DFT results

Compound & Space group & Case & Theory & Remark & Result & lab value \\
\hline
HfMnPtRh & F-43m, #216 & - & PET-OMat-S (machine-learned potential) & without LO-TO splitting & ω$_{max}$(Γ) 180 cm⁻¹ & - \\
SrSi2-type barium silicide & - & +2.4% biaxial strain in the (001) plane & vdW-DF-C09 & - & strain energy per atom 8.097 meV atom⁻¹; mean in-plane stress σ$_∥$ (positive = tensile) 2.100 GPa & - \\
GaIn$_2$SbTe$_6$ & Pm, #6 & - & r2SCAN+rVV10 & - & computed band gap E$_g$ 0.00 eV & - \\
Cu$_3$SbS$_4$ & P-43m, #215 & -1.2% uniaxial strain along [111] & DFT-r2SCAN & - & computed band gap E$_g$ 0.00 eV & unstrained Cu3SbS4 (famatinite, I-42m): band gap 0.74 eV (298 K) \\
K$_2$TlAsCl$_6$ & R3, #146 & - & DFT-r2SCAN & without LO-TO splitting & ω$_{max}$(Γ) 257 cm⁻¹ & - \\
litharge (plumbous oxide) & - & +0.8% uniaxial strain along [100] & DFT (LDA) & - & volume 19.0 Å³/atom & unstrained PbO (P4/nmm): volume 19.84 Å³/atom (diffraction) \\
Mg$_2$SnSiAs$_4$ & I-4, #82 & - & DFT-PBEsol & - & volume 25.4 Å³/atom & - \\
Mg2TaN3 & C2/c & - & DFT-PBEsol & - & θ$_D$^el 497.3 K & - \\
Mg$_3$Pb$_4$S$_7$ & R-3m, #166 & +2.25% uniaxial strain along [0001], other dimensions held & optB86b-vdW & doubtful: the gap is so narrow that the bands may be crossed or inverted & computed lowest direct bandgap 1.064 eV & - \\
Ta6C3N & R3 & - & DFT-PBEsol & - & compression modulus 304 GPa & - \\
Mg$_2$HfZrRh$_4$ & P4/mmm, #123 & - & PET-MAD-S 1.6 (machine-learned potential) & - & compression modulus 158 GPa & - \\
Zr$_2$TaC$_3$ & P-3m1, #164 & - & MS0 & - & volume 12.3 Å³/atom & - \\
Na$_2$BaSrBi$_2$ & P-4m2, #115 & - & DFT-r2SCAN & - & frequency of the lowest Γ-point optical mode (negative values denote imaginary frequencies) 44.15 cm⁻¹ & - \\
SiSn & Pmma, #51 & - & DFT (LDA) & - & volume 26.0 Å³/atom & - \\
Ga$_2$Al$_2$AsSb$_3$ & P3m1, #156 & +1% biaxial strain in the (11-20) plane & DFT-HSE06 & - & volume 28.1 Å³/atom & - \\
HfRePtSe$_6$ & P3m1, #156 & on the lattice of HfZrPtSe6 & HSEsol & doubtful: a missing or small moment may come from starting with too little spin, or none & highest spin moment of any atom 0.009 μB & - \\